compound & space group & case & functional & remark & calculated band gap [eV] & experiment \\
\hline
TiPt2SSe5 & No. 8 & - & HSE06+D3(BJ) & - & 0.8 & - \\
Ga2Te5 & No. 36 & +0.8% uniaxial deformation along [100] & evGW@r2SCAN & - & 1.5 & Ga2Te5 (I4/m): smallest direct gap 1.36 eV (film, optical absorption corrected for scattering) \\
HgMgSe2 & Cmc21 & on the lattice of CdMgSe2 & HSE06 & - & 1.3 & - \\
Ni2Au3CuSn6 & No. 163 & under 8 GPa & r2SCAN & - & 0.0 & - \\
Hf3ZrFe4 & No. 139 & I4/mmm-ordered, unlike-pair fraction 50% & LDA & - & 0.0 & - \\
PbSrPBr & No. 160 & fixed BaSrPBr cell & HSE06 & - & 1.7 & - \\
Cu2CrSe4 & No. 111 & - & HSE06 & - & 0.8 & - \\
Pb3ZnSSe3 & No. 38 & under 1 GPa & r2SCAN & - & 0.6 & - \\
Zr2WTiTe8 & No. 12 & - & HSE06 & - & 0.0 & - \\
Ga2AlN2P & P3m1 & at 20 GPa & PBEsol+D3(BJ) & - & 0.0 & - \\
Au6In & No. 148 & - & WC & - & 0.0 & - \\
FeCo4AgGa2 & No. 123 & - & PBEsol+DMFT & - & 0.0 & - \\
ScSF & No. 59 & - & LDA (VWN) & - & 1.5 & - \\
Y6IrO12 & No. 148 & - & r2SCAN & doubtful: two programs disagree under PBEsol & 1.0 & - \\
YAsO4 & No. 141 & - & LDA+U & - & 0.0 & - \\
Al3Ga3Sb4As2 & No. 156 & - & HSE06 & - & 0.4 & - \\
HgCd3Se2Te2 & No. 160 & -3% equibiaxial strain in (10-10), other strain components zero & HSE06 & - & 0.7 & - \\
InGa7Se5S3 & No. 156 & -4.5% equibiaxial strain in (0001), other strain components zero & HSE06+D3 & - & 2.2 & - \\
O3-NaCoO2 & - & - & HSE03 & - & 3.7 & - \\
B35 FeGe & - & +2.4% uniaxial deformation along [11-20] & PBEsol+DMFT & - & 0.0 & unstrained FeGe (hexagonal kagome (CoSn type), P6/mmm): band gap 0 eV (metallic, no gap) \\
Cu2IrAl3 & P4/mmm & - & LDA+SOC & - & 0.0 & - \\
RbKAg2Te2 & P-3m1 & - & HSE06 & - & 1.3 & - \\
LuAsO4 & P21/c & - & PBEsol & - & 2.2 & - \\
In4Hf2SiO12 & No. 1 & - & HSE06 & - & 4.1 & - \\
Ti3S4Te2 & No. 164 & (0001) biaxial strain, ε = -0.75% & HSE06+D3(BJ) & - & 0.0 & - \\
C8H6Te2 & No. 14 & under 0.5 GPa & PBE0-1/3 & - & 3.9 & - \\
C3H3BrO2 & No. 36 & under 2 GPa & DD-r2SCANH & - & 5.4 & - \\
Cu3Co4Ni5 & No. 25 & under 15 GPa & PBEsol & - & 0.0 & - \\
In4TeSeS2 & No. 1 & - & PBEsol0 & - & 2.0 & - \\
Cs2TlCl3 & No. 71 & fixed Cs2TlBr3 cell & r2SCAN & - & 4.4 & - \\
CAuClSe & Cmcm & -1.5% biaxial strain in the (010) plane, other dimensions held & r2SCAN0 & - & 3.8 & - \\
FeNi2Au & No. 166 & (0001) biaxial strain, ε = +0.75% & PBEsol+DMFT & - & 0.0 & - \\